Computed values

Within PBEsol, the (11$\bar{2}$0) face of w-BN [P6$_{3}$mc, #186] (5.1 Å thin film) is found to have an ionization potential (IP) of 6.63 eV.
The (11$\bar{2}$0) face of BeGeAs$_{2}$ [R3m, #160] (3.8 Å thin film) was studied in LDA, where its electron affinity equals 4.66 eV.
Within LDA, an atomically thin sheet of TiHf$_{3}$S$_{8}$ [P$\bar{3}$m1, #164] (thickness of 3 layers) is found to have an electron affinity of 5.87 eV.
Within optB88-vdW, a neutral missing Cd atom in CdSnTe$_{2}$ [R$\bar{3}$m, #166] (28-atom supercell) (remark: doubtful) is found to have a DOS within ~0.4 eV of E$_{F}$ of 0.310 states/eV per atom.
Within PBE, a film, in (110) orientation, of AlLi (roughly 11 Å in thickness, outermost Li sites occupied by Ag) is found to have an average nearest-neighbor distance ⟨d$_{NN}$⟩ of 2.717 Å, an out-of-plane distance between the outermost atoms of 9.268 Å and a substituent–host nearest-neighbor distance in the film of 2.668 Å.
The (110) face of Co [Fm$\bar{3}$m, #225] (8.6 Å thin film) was studied in revPBE, where its net magnetic moment μ equals 1.70 μB/atom.
The (110) face of B3 ZnO (9.8 Å thin film) was studied in RPBE (remark: doubtful: it includes the strain energy of another functional's geometry), where its surface formation energy equals 0.73 J/m^2.
Within PBE, Mg$_{3}$SSe$_{2}$ [P3m1, #156] is found to have a unit-cell edge length a of 4.164 Å and a lattice constant c of 10.21 Å.
A neutral Bi antisite on the Te site (6-fold site) in a sheet of GeBi$_{2}$Te$_{4}$ (28-atom simulation cell, biaxially strained in-plane by +1%) was studied in PW91 (remark: doubtful), where its M$_{tot}$ per cell equals 0.991 μB and its largest local magnetic moment (spin contribution) equals 0.218 μB.
The (0001) face of hcp Rh (15.2 Å thin film) was studied in PBE, where its DOS within ~0.2 eV of E$_{F}$ equals 1.760 states/eV per atom.
Within PBE+D3(BJ), an atomically thin sheet of MoSSe [Cm, #8] (thickness of 2 layers) is found to have a cleaving energy of 0.56 J/m^2.
Within LDA, the (010) face of MoWTa [Fmm2, #42] (6.9 Å thin film) is found to have a DOS within ~0.2 eV of E$_{F}$ of 0.976 states/eV per atom.
Within MACE-MPA-0 (machine-learned potential), Mo$_{2}$WSi$_{6}$ [C222, #21] (remark: without LO-TO splitting) is found to have a maximum zone-center phonon frequency (no LO-TO splitting) of 427 cm^-1.
Bi substituting for Ti in HfTiO4 [P21212] (1 in 4) was studied in PBE (remark: doubtful), where its substitution energy E$_{sub}$ equals 6.63 eV.
Ni$_{3}$Pd$_{3}$Ge$_{2}$Si [Pm, #6] was studied in r2SCAN, where its calculated bandgap energy equals 0.00 eV.
Within MACE-MPA-0 (machine-learned potential), the (10$\bar{1}$0) face of ReHfSi [P$\bar{6}$2m, #189] (6.0 Å thin film) is found to have a surface formation energy of 2.79 J/m^2.
Within HSE06@PBE, an atomically thin sheet of CdI2-type MgBr$_{2}$ [P$\bar{3}$m1, #164] (thickness of 4 layers) is found to have an electron affinity of 2.35 eV.
Pt replacing Rh (next to 12 Rh) in Rh$_{3}$Ru$_{7}$ [P$\bar{6}$m2, #187] (16.7% Pt-doped) was studied in PBEsol, where its DOS within ~0.4 eV of E$_{F}$ equals 0.999 states/eV per atom.
TiMnIr2Br12 [C2] was studied in rev-vdW-DF2, where its atomic volume equals 27.1 Å³/atom.
Within PBE0, Zn$_{3}$CdS$_{4}$ [P3m1, #156] is found to have a calculated largest energy gap near the Fermi level of 3.530 eV and a calculated gap between the highest occupied and lowest unoccupied levels of 3.530 eV. Experiment gives Cd0.25Zn0.75S (alloy, P63mc) a band gap of 3.2 eV (film, optical absorption).
A neutral missing As atom in CuAu-ordered AlGaAs$_{2}$ [P$\bar{4}$m2, #115] (32-atom supercell) was studied in PBE, where its calculated largest energy gap near the Fermi level equals 0.568 eV and its calculated gap between the highest occupied and lowest unoccupied levels equals 0.000 eV.
An atomically thin sheet of Zr$_{2}$S$_{2}$TeSe was studied in r2SCAN (remark: doubtful), where its electron affinity equals 4.96 eV.
Within PBEsol, Zn$_{3}$S$_{2}$Te [R3, #146] is found to have a calculated bandgap energy of 1.01 eV.
Pt$_{2}$Si [I4/mmm, #139] was studied in PBEsol, where its unit-cell edge length a equals 3.928 Å, its lattice constant c equals 5.951 Å, its mass density equals 15.13 g/cc, its average nearest-neighbor distance ⟨d$_{NN}$⟩ equals 2.464 Å and its shortest interatomic distance equals 2.464 Å. Experimentally, it has a = 3.948, c = 5.963 Å (diffraction) and a density of 15.196 g/cm³ (α, ZrH2 type, at 34 at.% Si, X-ray density).